{"compound": "EuMg5Sb4", "space_group": "P-3m1", "method": "HSE06", "calculated band-gap energy [eV]": 0.6}
{"compound": "triclinic C20H10O18Sm2", "space_group": "No. 2", "method": "HSE06", "remark": "4f levels left out", "calculated band-gap energy [eV]": 3.8}
{"compound": "monoclinic sodium lithium tin oxide (NaLiSnO3)", "space_group": "No. 12", "method": "r²SCAN", "calculated band-gap energy [eV]": 3.8}
{"compound": "monoclinic cesium gadolinium molybdenum oxide (CsGdMo2O8)", "space_group": "No. 13", "method": "HSE06", "calculated band-gap energy [eV]": 5.0}
{"compound": "orthorhombic KCd(OCN)3", "space_group": "No. 62", "method": "HSE06", "calculated band-gap energy [eV]": 5.7}
{"compound": "rhombohedral calcium manganese sulfide (CaMn4S8)", "space_group": "No. 166", "method": "r²SCAN", "calculated band-gap energy [eV]": 0.0}
{"compound": "Nb2WSe6", "space_group": "C2/m", "method": "HSE06", "calculated band-gap energy [eV]": 0.0}
{"compound": "La3MgAlS7", "space_group": "P63", "method": "HSE06", "calculated band-gap energy [eV]": 3.4}
{"compound": "monoclinic yttrium magnesium zirconium nitride (Y2MgZr3N6)", "space_group": "No. 12", "method": "HSE06", "calculated band-gap energy [eV]": 0.0}
{"compound": "monoclinic rubidium mercury vanadium bromide (RbHgV2Br8)", "space_group": "No. 12", "method": "HSE06", "calculated band-gap energy [eV]": 0.6}
{"compound": "Mg3NpO6", "space_group": "R-3", "method": "HSE06", "calculated band-gap energy [eV]": 4.2}
{"compound": "monoclinic Pr3Si2S8Cl", "space_group": "No. 15", "method": "HSE06", "remark": "4f levels left out", "calculated band-gap energy [eV]": 3.8}
{"compound": "Ag2SnSe2S", "space_group": "Cmc21", "method": "HSE06", "calculated band-gap energy [eV]": 0.8}
{"compound": "monoclinic Na2OsO5(O2)", "space_group": "No. 4", "method": "HSE06", "calculated band-gap energy [eV]": 3.0}
{"compound": "monoclinic potassium calcium chloride (K2Ca3Cl8)", "space_group": "No. 12", "method": "HSE06", "calculated band-gap energy [eV]": 6.8}
{"compound": "NaSr3RuO6", "space_group": "R-3c", "method": "HSE06", "calculated band-gap energy [eV]": 2.9}
{"compound": "TlNpVO6", "space_group": "C2", "method": "HSE06", "calculated band-gap energy [eV]": 3.2}
{"compound": "monoclinic Ca2BiSbO6", "space_group": "No. 11", "method": "HSE06", "calculated band-gap energy [eV]": 1.7}
{"compound": "La2Pu2O7", "space_group": "Fd-3m", "method": "r2SCAN+U", "calculated band-gap energy [eV]": 1.3}
{"compound": "trigonal radium calcium uranium oxide (Ra3CaU2O9)", "space_group": "No. 164", "method": "r2SCAN+U", "calculated band-gap energy [eV]": 2.7}
{"compound": "hexagonal yttrium titanium boride (YTiB4)", "space_group": "No. 191", "method": "r²SCAN", "calculated band-gap energy [eV]": 0.0}
{"compound": "monoclinic calcium tin selenide (Ca4SnSe5)", "space_group": "No. 12", "method": "GW (G0W0@r2SCAN)", "calculated band-gap energy [eV]": 3.2, "experiment": "Sn0.2Ca0.8Se (alloy, Fm-3m): band gap = 2.0 eV (film)"}
{"compound": "monoclinic MnOF", "space_group": "No. 5", "method": "r2SCAN+U", "calculated band-gap energy [eV]": 0.1}
{"compound": "tetragonal Rb2MnGeTe4", "space_group": "No. 121", "method": "HSE06", "calculated band-gap energy [eV]": 1.4}
{"compound": "tetragonal Ba2LuO3Br", "space_group": "No. 129", "method": "HSE06", "calculated band-gap energy [eV]": 4.9}
{"compound": "monoclinic rubidium copper manganese telluride (Rb2Cu2MnTe4)", "space_group": "No. 12", "method": "HSE06", "calculated band-gap energy [eV]": 0.0}
{"compound": "Ca(AsF6)F", "space_group": "P-1", "method": "HSE06", "calculated band-gap energy [eV]": 7.4}
{"compound": "monoclinic bismuth vanadium oxide (Bi4V2O11)", "space_group": "No. 8", "method": "HSE06", "calculated band-gap energy [eV]": 3.7}
{"compound": "cubic CuZnSn intermetallic", "space_group": "No. 216", "method": "r²SCAN", "calculated band-gap energy [eV]": 0.0}
{"compound": "rhombohedral strontium uranium tin sulfide (SrUSn2S6)", "space_group": "No. 146", "method": "HSE06", "calculated band-gap energy [eV]": 1.3}
{"compound": "monoclinic sodium lithium mercury telluride (NaLiHgTe2)", "space_group": "No. 12", "method": "HSE06", "calculated band-gap energy [eV]": 1.3}
{"compound": "hexagonal cobalt gold oxide (CoAuO2)", "space_group": "No. 194", "method": "r2SCAN+U", "calculated band-gap energy [eV]": 0.7}